Calculated properties

Calculations on TiS3 (titanium trisulphide) [P2_1/m] with optB88-vdW yield a heat of formation of -1.1 eV/atom.
Measurements on CeO2 (Fm-3m) find a = 5.413 Å (fluorite, powder, XRD). Calculations on ceria (ceric oxide) [Fm-3m] with vdW-DF3-opt2 yield a length of lattice vector a of 5.436 Å.
When P2S8Zn3 (P-4n2) is measured, the band gap is 3.12 eV (optical). Calculations on P2S8Zn3 [P-4n2] (on the r2SCAN structure) with r2SCAN0 yield a theoretical VBM–CBM gap of 4.4 eV.
Calculations on AuI3Rb [C2/m] with PBE+D3 yield a heat of formation of -0.6 eV/atom.
In the lab, Rb2CO3 (P21/c) shows a volume of 17.97 Å³/atom (diffraction). With vdW-DF-cx, we obtain for Rb2CO3 (dirubidium carbonate) [P2_1/c] a volume per atom of 18 Å³/atom.
With r2SCAN+rVV10, we obtain for Tl-2212 (TBCCO-2212) a spin moment per Cu atom of 0.42 μB.
As measured, SiP2 (phase not stated) has a band gap of 2.0 eV. Calculations on cubic silicon diphosphide (on the r2SCAN structure) with HSE06 with spin-orbit coupling yield a theoretical VBM–CBM gap of 0.0 eV.
Calculations on pyrochlore lanthanum zirconium oxide with r2SCAN0 yield a theoretical minimum direct band gap of 6.80 eV.
With PBE0, we obtain for half-Heusler BiErPd a volume per atom of 24 Å³/atom.
Calculations on Al2SiO4(OH)2 [Pnma] with LAK yield a volume per atom of 8 Å³/atom.
With BLYP, we obtain for O5S2Sm2Ti2 [I4/mmm] a heat of formation of -3.0 eV/atom.
As measured, GaS (P63/mmc) has a bulk modulus of 37 GPa. Calculations on beta-gallium monosulfide [P6_3/mmc] with r2SCAN+D4, Reuss's bound, as under hydrostatic pressure yield a bulk modulus B_0 of 28 GPa.
Experiment gives MnPSe3 (R-3) an ordered moment of 3.6 μB (for Mn, 1.5 K, neutron powder diffraction). Calculations on MnPSe3 (manganese selenophosphate) [R-3] with RPBE (remark: it relaxed far from the starting structure) yield a spin moment per Mn atom of 4.31 μB.
With vdW-DF2, we obtain for BaSrTi2O6 [Fm-3m] a length of lattice vector a of 8.082 Å.
In the lab, Ag2SO4 (Fddd) shows a formation enthalpy of -716 kJ/mol (298.15 K, evaluated thermochemical table). With r²SCAN, we obtain for orthorhombic disilver sulfate a heat of formation of -1.0 eV/atom.
As measured, CoAs3 (Im-3) has a = 8.208 Å (D0_2). With rev-vdW-DF2, we obtain for skutterudite cobalt triarsenide a length of lattice vector a of 8.232 Å.